Computed values

Within DFT-r2SCAN, ThMo<sub>2</sub>Si<sub>2</sub>C(102) (P4/mmm, no. 123) is found to have a specific surface energy of 1.99 J/m².
Within r2SCAN, for the best-conducting or the mean polarisation, PuRh<sub>2</sub>Si<sub>2</sub> (I4/mmm, no. 139) (remark: above a zero of ε1 at 0.21 eV that is too damped to count) is found to have an energy of the first plasmon for the polarisation of highest conductivity or averaged over polarisations of 17.33 eV.
Al<sub>2</sub>VO<sub>5</sub> (C2/c, no. 15) (temperature: 300, grain: 50) was studied in r2SCAN+U (remark: without scattering by spins), where its lattice thermal conductivity along the most conductive direction at 300 K (BTE, r2SCAN+U) equals 15.86 W/mK, its κ<sub>l</sub>,avg (300 K, isotopically pure, BTE, r²SCAN+U) equals 14.31 W/mK, its BTE-calculated LTC along the a axis at 300 K using r2SCAN+U equals 13.37 W/mK, its b-axis κ<sub>L</sub> at 300 K from the phonon BTE with r2SCAN+U equals 13.77 W/mK and its r²SCAN+U Boltzmann transport lattice thermal conductivity κ<sub>lat</sub> along [001] at 300 K equals 15.15 W/mK.
Measurements on CaMg2N2 (P-3m1) find a band gap of 3.2 eV (trigonal P-3m1, powder, 300 K, diffuse reflectance). Within DD-r2SCANH, CaMg2N2 (P-3m1) is found to have a computed bandgap energy of 3.99 eV.
Within DFT-HSE06, Ba7B4S13 (C2/c) is found to have a net spin moment of 0.00 μB/atom.
Within DFT-r2SCAN, SrCdSb<sub>2</sub> (P4/nmm, no. 129) is found to have a net spin moment of 0.00 μB/atom.
RbIrS<sub>2</sub> (R-3m, no. 166) was studied in r2SCAN+rVV10, where its theoretical density equals 6.83 g/cm³, its decomposition energy (negative if stable) equals -45 meV atom⁻¹ and its cohesive energy (E<sub>coh</sub>) equals 4.47 eV atom⁻¹.
YAuS<sub>2</sub> (P6<sub>3</sub>/mmc, no. 194) was studied in DFT-r2SCAN, where its G equals 11 GPa and its Young's modulus equals 31 GPa.
MnCd (Pm-3m, no. 221) was studied in DFT-r2SCAN, where its enthalpy of formation equals 0.07 eV atom⁻¹.
MgPt2Sn2 (P-3m1) was studied in r2SCAN+rVV10, where its enthalpy of formation equals -0.61 eV atom⁻¹.
Within harmonic phonons in HSE06 (as a correction to r2SCAN's), magnesium metagermanate ilmenite (element: O) is found to have an rms vibrational amplitude of oxygen along a single axis at 0 K with the HSE06 hybrid functional of 0.0494 Å and an rms vibrational amplitude of oxygen along a single axis at 298 K with the HSE06 hybrid functional of 0.064 Å.
Fe<sub>14</sub>GaGe (Cmmm, no. 65) was studied in DFT-r2SCAN, where its net spin moment equals 2.27 μB/atom.
Within DFT-r2SCAN, Zr8C3O2 (C2/m) is found to have an average volume per atom of 15.4 Å³/atom.
Within DFT-r2SCAN, MgHg<sub>3</sub>Te<sub>4</sub>(100) (P-43m, no. 215) is found to have a specific surface energy of 0.14 J/m².
Within DFT-HSE06, Ca4CdS5 (R3m) is found to have a computed smallest direct band-gap energy E<sub>g</sub>,dir of 3.04 eV.
As measured, Ta2O5 (phase not stated) has an electronic permittivity of 4.8. ditantalum pentoxide (Pmmn, no. 59) was studied in r2SCANh, where its electronic dielectric constant equals 4.43, its lowest optical phonon frequency at Γ equals 28 cm^-1 and its ω<sub>max</sub>(Γ) with LO–TO splitting equals 1021 cm^-1.
Within DFT-r2SCAN, Fe<sub>4</sub>CoSiB<sub>2</sub>(213) (I4/mcm, no. 140) is found to have a specific surface energy of 2.29 J/m².
Within HSE06, on the structure from r2SCAN, of the electrons alone, at long wavelengths, RbGdZnO<sub>3</sub> (Cmcm, no. 63) is found to have an optical refractive index of 1.784 and a birefringence Δn of 0.194.
Within DFT-r2SCAN, Mg<sub>7</sub>Tl<sub>2</sub>(2-1-11) (P-31m, no. 162) is found to have a specific surface energy of 0.48 J/m².
Within r2SCAN+U, MgFeSiO4 (Pnma) is found to have a K<sub>0</sub> of 137 GPa.
Within DFT-r2SCAN, La<sub>2</sub>Al<sub>2</sub>Pb<sub>3</sub> (C2/m, no. 12) is found to have an α<sub>V</sub>/3 at 300 K (r2SCAN, full QHA) of 17.1 ppm/K and a r²SCAN fraction of the positive part of CTE(300 K) compensated by modes with γ<sub>i</sub> < 0 of 0.00 %.
Within DFT-r2SCAN, GaSiO<sub>3</sub> (P1, no. 1) (gap: HSE06, wavelength: 248, thickness: 500) is found to have a computed E<sub>P</sub> at the smallest direct gap of 3.47 eV.
HgBeSe<sub>2</sub> (I-42d, no. 122) was studied in r2SCAN+rVV10, where its G equals 29 GPa and its Young's modulus equals 76 GPa.
Na2Sr6Ir (Fm-3m) was studied in r2SCAN+rVV10 (remark: the magnetic order is undecided), where its net spin moment equals 0.04 μB/atom.